{"formula": "copper chromite", "sg": "I41/amd", "xc": "r2SCAN+U, at 300 K with vibrations", "r2SCAN+U volume at room temperature including vibrational effects [Å³ per atom]": 10.34, "measured": "volume = 10.13 Å³/atom (295 K, diffraction)"}
{"formula": "HfVO4", "sg": "P2/c", "xc": "r2SCAN+U, at 300 K with vibrations", "r2SCAN+U volume at room temperature including vibrational effects [Å³ per atom]": 10.38}
{"formula": "YMoO3", "sg": "Pnma", "xc": "r2SCAN+U, at 300 K with vibrations", "r2SCAN+U volume at room temperature including vibrational effects [Å³ per atom]": 12.49}
{"formula": "chromium vanadate-III", "xc": "r2SCAN+U, at 300 K with vibrations", "r2SCAN+U volume at room temperature including vibrational effects [Å³ per atom]": 11.61, "measured": "volume = 11.38 Å³/atom (diffraction)"}